Computed values

[hybrid DFT (HSE06)] V2Cu3Pd3 [C222] (remark: not the ground state): net magnetization = 0.7 Bohr magnetons per atom
[r2SCAN+rVV10] hexagonal Ti₃Ir₂CoAl₃ [P6̄2m]: net magnetization = 0.1 Bohr magnetons per atom
[DFT (LDA)] trigonal VHfS₃Se [P3m1]: net magnetization = 0.2 Bohr magnetons per atom
[DFT (LDA)] Ta2Ti2CN3 [P3m1]: net magnetization = 0.0 Bohr magnetons per atom
[DFT (r2SCAN)] cubic Rb₂PdCuF₆ [Fm3̄m]: net magnetization = 0.1 Bohr magnetons per atom
[PBEsol+SOC] VRuIrGa [F-43m]: net magnetization = 0.2 Bohr magnetons per atom
[WC] tetragonal FeCu₄S₄ [I4̄2m]: net magnetization = 0.4 Bohr magnetons per atom
[AM05] tetragonal Co₄GeSi [P4/mmm], constrained to the Pt₄GeSi lattice: net magnetization = 0.5 Bohr magnetons per atom
[DFT-PBEsol] tetragonal Ru₄NiPd₃Si₄ [I4̄2m]: net magnetization = 0.1 Bohr magnetons per atom
[r2SCAN+rVV10] rhombohedral IrCo₄ [R3̄m]: net magnetization = 1.7 Bohr magnetons per atom
[r2SCAN+rVV10] monoclinic Ba₂V₃O₉ [P2₁], (001) in-plane biaxial strain of +1%, no out-of-plane cell relaxation: net magnetization = 0.1 Bohr magnetons per atom
[AM05] orthorhombic FeO [Cmcm]: net magnetization = 0.0 Bohr magnetons per atom
[hybrid DFT (HSE06)] orthorhombic Zr₅Cr [Cmmm]: net magnetization = 0.3 Bohr magnetons per atom
[optB88-vdW] Cu3Au-type Pt₃Ni, applied [110]–[001] shear of +6.75%: net magnetization = 0.3 Bohr magnetons per atom
[optPBE-vdW] monoclinic CsVTe₂ [C2/c]: net magnetization = 0.5 Bohr magnetons per atom
[r2SCAN+rVV10] monoclinic VHf₂S₂Se₄ [C2], constrained to the SnHf₂S₂Se₄ lattice: net magnetization = 0.1 Bohr magnetons per atom
[DFT-PBEsol] tetragonal TaFe₂Ni [P4/mmm], 2.5 GPa: net magnetization = 0.6 Bohr magnetons per atom
[hybrid DFT (HSE06)] monoclinic Cu₂Fe₂Te₃S [C2] (remark: not the ground state): net magnetization = 0.8 Bohr magnetons per atom
[DFT-PBEsol] tetragonal CoIr₃ [P4/mmm]: net magnetization = 0.0 Bohr magnetons per atom
[rVV10+SOC] hexagonal HfVSe₂Te₂ [P6̄m2], constrained to the HfMoSe₂Te₂ lattice: net magnetization = 0.2 Bohr magnetons per atom
[MVS] rhombohedral NaCeS₂ [R3̄m], constrained to the NaCeSe₂ lattice: net magnetization = 0.2 Bohr magnetons per atom
[rSCAN] tetragonal RuPtNi₂Ge₂ [P4mm]: net magnetization = 0.2 Bohr magnetons per atom
[DFT (r2SCAN)] Fe2Pd2Al [R-3m], on the lattice of Fe2Co2Al: net magnetization = 1.1 Bohr magnetons per atom
[r2SCAN+SOC] tetragonal Sc₂CoAg [P4/mmm] (remark: doubtful): net magnetization = 0.2 Bohr magnetons per atom
[AM05] orthorhombic Mn₂Co₃Tl [Cmmm]: net magnetization = 1.6 Bohr magnetons per atom
[HISS] VCrPt4 [Pmmm]: net magnetization = 0.9 Bohr magnetons per atom
[PBEsol+U] tetragonal Mn₂GeS₄ [I4̄2m]: net magnetization = 0.0 Bohr magnetons per atom
[hybrid DFT (HSE06)] MoSnO2 [C2/m]: net magnetization = 0.0 Bohr magnetons per atom
[PBEsol+SOC] tetragonal FeSb₂ [I4/mcm]: net magnetization = 0.6 Bohr magnetons per atom
[AM05] CrHfAs2 [P-3m1]: net magnetization = 0.0 Bohr magnetons per atom
[DFT (LDA)] VS2 [Pa-3]: net magnetization = 1.0 Bohr magnetons per atom
[PBEsol+SOC] cubic Fe₃Se₄ [Fd3̄m], 5 GPa (remark: doubtful: the run may have ended in a false, metastable or unconverged electronic or spin state): net magnetization = 0.2 Bohr magnetons per atom [observed: Fe3Se4 (C2/m) at ambient pressure: saturation moment per atom 0.09857 μB (experimental value quoted from Adachi 1961)]